Calculated properties

cubic B12Hf (Fm-3m) by r2SCAN => lattice constant a 7.373 Å, density 5.108 g/cm³, mean distance to the nearest neighbour 1.755 Å, shortest distance between two atoms 1.673 Å; vs lab value: a = 7.377 Å
Mg5Ta3N8 (R-3m), neutral N vacancy (next to 3 Mg and 3 Ta), 32-atom cell, from the pure elements by r2SCAN => formation energy 3.89 eV
trigonal AlB3N6Sc2 (P31m) by vdW-DF3-opt2 => formation energy -0.95 eV/atom
Fe2CoNi3 (Cmmm), (010) surface, 10.4 Å film by WC => density of states within about 0.2 eV of the Fermi level 0.787 states/eV per atom, largest spin moment on one atom 3.083 μB
YMn8Fe4 (Immm), V substituting for Mn (14-fold site), 1 in 16 by PBEsol (remark: doubtful) => lattice constant a 4.604 Å, lattice constant b 8.139 Å, lattice constant c 8.129 Å, mean distance from the doped site to its nearest neighbour 2.226 Å, change in volume per atom 0.156 %
SrRu2BGe2 (P4/mmm), K substituting for Sr, 1 in 4 by PBEsol => density of states within about 0.4 eV of the Fermi level 0.326 states/eV per atom
Sc3Zr (C2/m) by r2SCAN => lattice constant a 6.531 Å, lattice constant b 6.530 Å, lattice constant c 9.632 Å
tetragonal CuGa4Pt3Y2 (P-4m2), neutral Y self-interstitial, 30-atom simulation cell, with respect to the elemental phases by BEEF-vdW (remark: doubtful: it includes the strain energy of another functional's geometry) => formation energy 2.00 eV
La4YIn5 (P4/mmm), (110) surface, 10.8 Å film by optB88-vdW => density of states within about 0.2 eV of the Fermi level 0.847 states/eV per atom
trigonal PtS10Sn4 (P-3m1), Sb replacing S (site 3 of 5), substituted fraction x = 1/30 by rVV10 => substitution energy 2.00 eV
MnFeCoPd (P4mm), (110) surface, 3.8 Å film by r2SCAN => density of states within about 0.2 eV of the Fermi level 0.585 states/eV per atom, spin polarisation near the Fermi level -41.46 %, largest spin moment on one atom 4.181 μB
tetragonal CuGaSi2Sr (I-4m2), neutral Cu-on-Si antisite, 25-atom simulation cell, with respect to the elemental phases by r2SCAN => formation energy -0.06 eV
rhombohedral CoFe4Ga2 (R-3m), (0001)-oriented surface, 11.6 Å thick by HSE06 (remark: doubtful) => work function 3.92 eV
SrLa3Au4 (P4/mmm), neutral La vacancy (site 1 of 3), 32-atom cell, from the pure elements by r2SCAN => formation energy 1.70 eV
orthorhombic Ni2O5P (Fddd), As replacing P, substituted fraction x = 1/4 by TM => density of states within about 0.4 eV of the Fermi level 0.219 states/eV per atom, net spin moment of the cell 0.003 μB, largest spin moment on one atom 1.324 μB
monoclinic CsF6LaRb2 (C2/m) by PBEsol (remark: without LO-TO splitting) => highest zone-center phonon frequency 424 cm-1
orthorhombic As5B4Ga (Imm2) by PBEsol => shear modulus (Hill average) 97.55 GPa, Young's modulus (Hill average) 230.8 GPa, Poisson's ratio (Hill average) 0.183, Vickers hardness (empirical estimate) 14.73 GPa, longitudinal speed of sound in a polycrystal 6.869 km/s
SSeSnZn, Br replacing Se in a sheet, 25% Br-doped by HSE06 (remark: doubtful: the run may have ended in a false, metastable or unconverged electronic or spin state) => calculated widest gap near the Fermi level 0.890 eV, calculated gap between filled and empty levels 0.000 eV, net spin moment of the cell 0.500 μB, largest spin moment on one atom 0.072 μB
hexagonal Ca6PdSb2 (P-62m), Sn replacing Sb, 16.7% Sn-doped by LDA => density of states within about 0.4 eV of the Fermi level 0.641 states/eV per atom
Ti5MnIr6 (P2/m) by r2SCAN (remark: not the ground state) => lattice constant a 4.511 Å, lattice constant b 5.871 Å, lattice constant c 6.790 Å
K2TaNbO6 (Imm2), neutral O vacancy (site 1 of 3), 30-atom cell by LDA (remark: doubtful: the moment doesn't fit the electron count, so bands are partly filled on this k-mesh) => net spin moment of the cell 0.586 μB, largest spin moment on one atom 0.138 μB
Sc2Se3, atomically thin sheet by TASK => calculated widest gap near the Fermi level 2.421 eV, calculated gap between filled and empty levels 2.421 eV
Hf2VC3 (P-3m1), N substituting for C (next to 3 Hf and 3 V), 1 in 12 by MS-PBEl => density of states within about 0.4 eV of the Fermi level 0.324 states/eV per atom
hexagonal AlAuTi (P-6m2) by PBEsol (remark: without LO-TO splitting) => highest zone-center phonon frequency 341 cm-1
Au2NiZn3, (101)-oriented film, thickness: approx. 9 Å, indexing: ordered cell, substitution: Pt for outermost Au by r2SCAN => work function 4.58 eV
orthorhombic BaNi2Pb6Sr (Amm2) by LDA => density of states within about 0.4 eV of the Fermi level 0.460 states/eV per atom
monoclinic Ge4Sn3 (Cm), neutral Ge-on-Sn antisite (site 1 of 6), 42-site supercell, μ_Sn at the Sn-rich limit by r2SCAN => formation energy -0.04 eV
rhombohedral Pt5W (R32), neutral Pt vacancy (next to 10 Pt and 2 W), 24-site supercell, μ_W at the W-rich limit by LAK (remark: doubtful: it includes the strain energy of another functional's geometry) => formation energy 0.19 eV
Zr3SiS8 (P-3m1) by rVV10 => bulk modulus 40 GPa
monoclinic CdGeK2S2Se2 (C2) by HSE06 (remark: doubtful) => mean electron effective mass 0.52 m_e
orthorhombic BaCu2P4 (Fddd), As replacing P, substituted fraction x = 1/24 by GAM => density of states within about 0.4 eV of the Fermi level 0.147 states/eV per atom
CaTcF6 (Fm-3m), (110) surface, 8.8 Å film by r2SCAN => density of states within about 0.2 eV of the Fermi level 1.650 states/eV per atom